DFT results

Crystal & Space group & System & Theory & Remark & Theoretical bandgap [eV] & experiment \\
\hline
InTe & R3m & - & PBE+D4 & - & 0.24 & InTe (tetragonal TlSe-type, I4/mcm): band gap 0.4 eV (77 K, scanning tunnelling spectroscopy) \\
PbF2 & Fm-3m & - & GW (G0W0@PBE) & - & 6.18 & band gap 5.84 eV (298 K, reflectance) \\
InNO$_3$ & R3m, rhombohedral & - & LAK & - & 2.26 & - \\
ordered Ti$_{0.5}$Zr$_{0.5}$SiO$_4$ & I$\bar{4}$m2, tetragonal & at the lattice parameters of HfZrSi$_2$O$_8$ & DFT-PBE & - & 2.26 & - \\
WS2 & - & sheet, +1% uniaxial strain along a shortest lattice vector, other dimensions held & DFT-PBE & - & 1.70 & - \\
NiAl$_3$ & R$\bar{3}$m, rhombohedral & - & AM05 & - & 0.00 & NiAl3 (Pnma): band gap 0 eV (metallic, no gap) \\
NaMgSb & P4/nmm & -3.6% biaxial strain in the (001) plane & GW (G0W0@LDA) & - & 1.48 & - \\
InAl$_2$NP$_2$ & I$\bar{4}$m2, tetragonal & at the lattice parameters of InAl$_2$NAs$_2$ & DFT-PBEsol & doubtful: the gap is so narrow that the bands may be crossed or inverted & 0.11 & - \\